{"formula": "Pd2Au", "sg": "Immm", "xc": "r2SCAN", "remark": "the magnetic order is undecided", "magnetic moment per atom [μB per atom]": 0.15}
{"formula": "BaSb2O(BO3)2", "sg": "P6_3/m", "xc": "r²SCAN+rVV10", "calculated density [g cm⁻³]": 5.25, "E_hull (compound itself excluded from the hull) [meV/atom]": 115, "cohesive energy E_c [eV atom⁻¹]": 5.58}
{"formula": "WSb14O24", "sg": "P1", "xc": "HSE06", "calculated minimum direct band gap [eV]": 4.16, "calculated density [g cm⁻³]": 4.96, "E_hull (compound itself excluded from the hull) [meV/atom]": 55}
{"formula": "WFeSi", "sg": "F-43m", "xc": "r2SCAN", "magnetic moment per atom [μB per atom]": 0.00}
{"formula": "Lu2MgO4", "sg": "Cmcm", "xc": "HSE06", "calculated minimum direct band gap [eV]": 5.25}
{"formula": "tetragonal thallium monosulfide", "sg": "I4/mcm", "xc": "r²SCAN+rVV10", "bulk modulus B [GPa]": 34, "expt.": "bulk modulus = 29 GPa (TlSe type (TlS I), polycrystal, 298 K, high-pressure X-ray diffraction)"}
{"formula": "Sc8InS4", "sg": "I4/m", "xc": "r2SCAN", "magnetic moment per atom [μB per atom]": 0.00}
{"formula": "CsNa2AsO4", "sg": "I-42m", "xc": "r²SCAN+rVV10", "magnetic moment per atom [μB per atom]": 0.00}
{"formula": "Ti3SnO8", "sg": "P2", "xc": "HSE06", "ion-clamped dielectric constant": 5.29, "wavenumber of the lowest optical phonon at the Γ point [1/cm]": 130, "wavenumber of the highest vibrational mode at the Brillouin zone center with TO–LO splitting [1/cm]": 849}
{"formula": "SnSb4O12", "sg": "Pbcn", "case": "(100)-oriented surface", "xc": "r2SCAN", "IP [eV]": 8.39}
{"formula": "Sc3AgGa2", "sg": "P-3m1", "case": "(01-14)-oriented surface", "xc": "r2SCAN", "WF [eV]": 3.96}
{"formula": "tin sesquiselenide", "sg": "Pnma", "xc": "r²SCAN+rVV10", "LTC in the direction of easiest heat flow at 300 K from the phonon Boltzmann equation at the r2SCAN level [W/(m K)]": 2.93}
{"formula": "Ba2AgCoN2", "sg": "Pmmm", "xc": "r2SCAN", "magnetic moment per atom [μB per atom]": 0.00}
{"formula": "chalcopyrite ZGP", "case": "temperature: 300", "xc": "PBEsol", "lattice thermal conductivity along the most conductive direction at 300 K from the Boltzmann transport equation with PBEsol [W/(m K)]": 40.59, "orientation-averaged κ_ph at 300 K with all elements monoisotopic, from PBEsol Boltzmann transport [W/(m K)]": 44.81, "4ph share of the total scattering rate of heat-carrying phonons in a PBEsol phonon BTE calculation at 300 K [%]": 12.3, "phonon mean free path at 50% cumulative lattice thermal conductivity at 300 K (BTE, PBEsol) [nm]": 441.6, "a-axis lattice thermal conductivity at 300 K (BTE, PBEsol) [W/(m K)]": 40.57, "BTE-calculated LTC parallel to the b axis at 300 K using the PBEsol functional [W/(m K)]": 40.57, "expt.": "thermal conductivity = 35 W/(m K) (in the basal plane, 300 K)"}
{"formula": "Y4NiS3", "sg": "R-3m", "xc": "r2SCAN", "E_form [eV atom⁻¹]": -1.75}
{"formula": "RbNbS3", "sg": "Cmc21", "case": "(130) surface", "xc": "r2SCAN", "γ_surf [J/m²]": 0.20}